First-principles data

At the r2SCAN+D3(BJ) level, Bi2Te3 (space group #8) shows a volume of 35.4 Å³/atom. In experiments on Bi2Te3 (R-3m), the volume is 33.95 Å³/atom (diffraction). At the MACE-MPA-0 (machine-learned potential) level, Ti3Mn5 (space group Im-3m) shows a Poisson's ratio (Hill average) of 0.313, a longitudinal speed of sound in a polycrystal of 6.222 km/s, a transverse speed of sound in a polycrystal of 3.247 km/s and an elastic Debye temperature of 462.3 K. According to r2SCAN, the (100) surface of Pb2SnSSe2 (space group Imm2) (4.2 Å film) has an electron affinity of 3.21 eV. At the HSE06 level, the neutral S vacancy (site 2 of 2) in Pb6S2SeTe3 (space group #5) (calculated in a cell of 36 atoms) shows a mean outward shift of the defect site's first shell of neighbours of -0.037 Å and a largest shift of a host atom of 0.181 Å. At the optB88-vdW level, La2PtGa (space group #11) shows a density of states within about 0.4 eV of the Fermi level of 0.927 states/eV per atom. At the PBEsol level, the (11-20) face of KInO2 (space group #194) (8.3 Å thick layer) shows an electron affinity of 2.38 eV. According to r2SCAN, the (0001) face of Sc4IrNi2 (space group #166) (14.4 Å thick layer) has a work function of 2.64 eV. At the r2SCAN level, Ca4Ru4B3C (space group #107) shows an energy of formation of -0.28 eV/atom.